First-principles data

## orthorhombic MnCrSb2O8 (Cmmm), [010]–[100] shear strain: +0.75%
HSE06 results
largest local magnetic moment (spin contribution): 3.769 μB

## monoclinic FeTlNa5O4 (Cc)
PBE+U results
largest local magnetic moment (spin contribution): 3.650 μB

## monoclinic FeLiI4 (P2/m), AFM, alternating (100) planes
rev-vdW-DF2 results
remark: doubtful: a label or description may not fit the structure that was computed
largest local magnetic moment (spin contribution): 3.415 μB
energy relative to the ferromagnetically initialized state: -19.75 meV per Fe atom

## rhombohedral MnS2 (R-3m)
HSE06 results
largest local magnetic moment (spin contribution): 3.386 μB
expt.: MnS2 (Pa-3): ordered moment 5 μB (for Mn, 4.2 K)

## NdSCl (P4/nmm)
HSE06+SOC results
largest local magnetic moment (spin contribution): 2.798 μB
magnitude of the largest atomic orbital magnetic moment: 2.435 μB

## rhombohedral TiFe3Bi3CaO12 (R3)
HSE06 results
largest local magnetic moment (spin contribution): 4.146 μB

## monoclinic VAgI4 (C2)
PBEsol results
largest local magnetic moment (spin contribution): 1.856 μB

## tetragonal CuSO4 (I-4), at the lattice parameters of AgSO4
revTPSS results
remark: doubtful: the run may have ended in a false, metastable or unconverged electronic or spin state
largest local magnetic moment (spin contribution): 0.000 μB
expt.: unstrained CuSO4 (Pnma): ordered moment 1 μB (for Cu, roughly, by neutron diffraction)

## monoclinic Ti2I5Br (Cm)
rVV10 results
largest local magnetic moment (spin contribution): 0.889 μB

## trigonal Fe2YO6 (P-31m)
WC results
largest local magnetic moment (spin contribution): 1.830 μB

## Ba2MnO3 (P-3m1), at 8 GPa
SCAN results
largest local magnetic moment (spin contribution): 4.515 μB

## CaCu3SiGe3O12 (R-3)
MS1 results
largest local magnetic moment (spin contribution): 0.691 μB

## trigonal Mn2Li14O9 (P-3), ε_biax = +3% in the (0001) plane, all other strains zero
HISS results
largest local magnetic moment (spin contribution): 4.161 μB
energy difference ΔE with respect to the unstrained lattice: 9.416 meV per atom
average in-plane stress (σ_xx + σ_yy)/2 (tensile > 0): 5.051 GPa

## wolframite-type MoNiO4 (P2/c), -3% (001) biaxial strain
LDA+U results
largest local magnetic moment (spin contribution): 1.643 μB
expt.: unstrained MoNiO4 (C2/m): ordered moment 1.45 μB (for Ni, 1.5 K, neutron powder diffraction)

## trigonal AlNiTlF6 (P312), +2.4% (0001) biaxial strain
r2SCAN results
largest local magnetic moment (spin contribution): 1.765 μB
energy difference ΔE with respect to the unstrained lattice: 5.407 meV per atom
average in-plane stress (σ_xx + σ_yy)/2 (tensile > 0): 2.627 GPa

## monoclinic OsKOCl4 (C2/m), +1.6% uniaxial strain parallel to [010]
HSE06+D3(BJ) results
remark: doubtful: the k-mesh, or the interpolation on it, may be too coarse
largest local magnetic moment (spin contribution): 0.750 μB

## orthorhombic Cr2O3 (Immm), ↑↑↓
LDA results
largest local magnetic moment (spin contribution): 2.430 μB
energy relative to the ferromagnetically initialized state: -64.16 meV per Cr atom
expt.: Cr2O3 (corundum, R-3c): ordered moment 2.8 μB (for Cr, neutron diffraction)

## cubic GaCr (Fd-3m)
LDA results
largest local magnetic moment (spin contribution): 1.919 μB

## triclinic PtCrF6 (P-1), AFM, alternating (100) planes
HISS results
largest local magnetic moment (spin contribution): 2.561 μB

## tetragonal MnCaSb2 (P4/nmm), -1.5% (001) biaxial strain
Hartree-Fock results
largest local magnetic moment (spin contribution): 4.717 μB

## KCrOsO6 (P312)
SCAN results
largest local magnetic moment (spin contribution): 2.459 μB

## MoCuO4-III
vdW-DF-cx+U results
largest local magnetic moment (spin contribution): 0.710 μB

## hexagonal Gd2O3 (P63/mmc)
BEEF-vdW results
largest local magnetic moment (spin contribution): 6.755 μB

## tetragonal CrPbLi2O4 (I-42m)
LC-ωPBE results
largest local magnetic moment (spin contribution): 1.625 μB